Computed values

- C (carbon) [Fd3̄m]: PET-OMAD-S (machine-learned potential) shear modulus (VRH average) 471.1 GPa, Hill Young's modulus EH 1031 GPa, elastic stiffness c11 960.4 GPa, elastic stiffness c12 155.8 GPa, elastic stiffness c44 523.4 GPa, Poisson's ratio from the Hill-averaged bulk and shear moduli 0.095 [experimental value: shear modulus 535.1 GPa (single crystal, 0 K), Young's modulus 1000 GPa (diamond, 298 K), C11 1076 GPa (diamond, 300 K), C12 125.2 GPa (cubic, 298 K), C44 576 GPa (diamond, single crystal, 298 K, adiabatic), Poisson's ratio 0.0704 (cubic, 298 K)]
- 3C-aluminum nitride: SevenNet-0 (machine-learned potential) shear modulus (VRH average) 97.30 GPa, Hill Young's modulus EH 251.4 GPa, elastic stiffness c11 268.8 GPa, elastic stiffness c12 168.0 GPa, elastic stiffness c44 150.8 GPa, Poisson's ratio from the Hill-averaged bulk and shear moduli 0.292 [experimental value: AlN (P63mc): shear modulus 131 GPa (ceramic, average over several tests, plate impact tests); AlN (hexagonal, P63mc): Young's modulus 350 GPa (ceramic), Poisson's ratio 0.25 (ceramic)]
- rock-salt ZrN [Fm-3m], at 2.5 GPa: PET-OMAD-S (machine-learned potential) shear modulus (VRH average) 139.4 GPa, Hill Young's modulus EH 353.5 GPa, elastic stiffness c11 557.6 GPa, elastic stiffness c12 101.8 GPa, elastic stiffness c44 99.20 GPa, Poisson's ratio from the Hill-averaged bulk and shear moduli 0.268 [experimental value: ZrN (Fm-3m) at ambient pressure: C11 471 GPa (295 K, neutron scattering), Poisson's ratio 0.25; ZrN (NaCl type, Fm-3m) at ambient pressure: shear modulus 159 GPa; ZrN (fcc, Fm-3m) at ambient pressure: Young's modulus 510 GPa; ZrN (rock salt, Fm-3m) at ambient pressure: C12 88 GPa, C44 138 GPa]
- rock-salt lead selenide [Fm3̄m]: r2SCAN shear modulus (VRH average) 29.78 GPa, Hill Young's modulus EH 75.34 GPa, elastic stiffness c11 131.1 GPa, elastic stiffness c12 14.54 GPa, elastic stiffness c44 18.33 GPa, Poisson's ratio from the Hill-averaged bulk and shear moduli 0.265 [experimental value: shear modulus 25.4 GPa, Young's modulus 64.8 GPa, C11 123.7 GPa (300 K), C12 19 GPa (300 K), C44 15.53 GPa (cubic, single crystal, 298 K), Poisson's ratio 0.28]